Computed values

r2SCAN+rVV10 run on TlAlAs2O6 in P312 finished: bulk modulus K = 48 GPa
DFT-r2SCAN run on KIn5S8 in C2/m finished: ΔEf = -0.88 eV/atom
DFT-r2SCAN run on GeHfO6Sr2 in I4/m, no. 87 finished: atomic volume = 12.3 Å3/atom
DFT-PBE run on CuLaPd2 in Cmcm, no. 63 finished: ΔEf = -0.58 eV/atom
r2SCAN+rVV10 run on TlSe-type thallium monosulfide finished: bulk modulus K = 34 GPa; vs lab value: bulk modulus = 29 GPa (TlSe type (TlS I), polycrystal, 298 K, high-pressure X-ray diffraction)
DFT-r2SCAN run on HfMoSi in P-62m, no. 189 finished: crystal density = 10.18 g/cc, E_compound − E_competing phases = 81 meV/atom, energy of cohesion = 6.21 eV/atom, density of states at the Fermi level = 0.79 per eV per atom
DFT-r2SCAN run on AsLiNi in P63/mmc, no. 194 finished: net magnetization = 0.00 μ_B/atom
DFT-r2SCAN run on AgAu3 in Pmmn, no. 59 finished: atomic volume = 17.5 Å3/atom
DFT-r2SCAN run on CeCoGe in P4/nmm, no. 129 finished: atomic volume = 19.6 Å3/atom; vs lab value: volume = 19.90 Å³/atom (diffraction)
PBEsol+DMFT at 600 K run on AlCrO3 in R3c, no. 161, double counting: following, kelvin: 600 finished: minimum of the magnetic-ion character at the VBM and at the CBM (DMFT, 0 if gapless or if the gap is set by a wide band) = 83 %
DFT-HSE06 run on Mn2O3 (manganic oxide) in R-3, no. 148 finished: site magnetic moment (max.) = 4.08 μB, Js = 0.00 T, energy change from FM to the most stable non-FM ordering = -53 meV per magnetic atom; vs lab value: Mn2O3 (Pbca): ordered moment = 3.3 μB (for Mn, 2 K, neutron powder diffraction)
r2SCAN+rVV10 run on CCa2I2N2 in C2/m, no. 12 finished: crystal density = 3.50 g/cc, E_compound − E_competing phases = 13 meV/atom, energy of cohesion = 4.90 eV/atom